Computed values

When a neutral Se-on-Pb antisite (site 1 of 2) in Pb4SnSe5 [C2/m] (30-atom cell) is calculated with HSE06, the calculated widest gap near the Fermi level is 0.377 eV.
When Zn_Al (site 1 of 2) in AlRbS2 [#5] (12.5% Zn substitution) is calculated with HSE06, the calculated widest gap near the Fermi level is 3.852 eV, the net spin moment of the cell is 1 μB and the largest spin moment on one atom is 0.149 μB.
When As_Bi in BiLiCs2Cl6 [#225] (1 of 4 replaced) is calculated with r2SCAN, the calculated widest gap near the Fermi level is 3.730 eV and the calculated gap between filled and empty levels is 3.730 eV.
When RbSr2O6I [R-3] is calculated with rev-vdW-DF2, the calculated widest gap near the Fermi level is 2.710 eV and the calculated gap between filled and empty levels is 2.710 eV.
We ran LDA on a vanadium-for-Cd substitution (site 1 of 2) in Cd3Mg2Te5 [#8] (1 of 9 replaced) (remark: doubtful) and found that its calculated widest gap near the Fermi level is 0.586 eV. Experiment gives Cd0.6Mg0.4Te (alloy, F-43m) a band gap of 2.35 eV (film, 5 K).
We ran SG4 on Ga5AuTe8 [#111] and found that its calculated widest gap near the Fermi level is 0.225 eV and its calculated gap between filled and empty levels is 0.225 eV.
We ran LC-ωPBE+SOC on Hg4CdS2Se3 [#44] and found that its calculated widest gap near the Fermi level is 4.566 eV and its calculated gap between filled and empty levels is 4.566 eV.
When YNaK2I6 [#146] is calculated with HSE06, the calculated widest gap near the Fermi level is 4.540 eV and the calculated gap between filled and empty levels is 4.540 eV.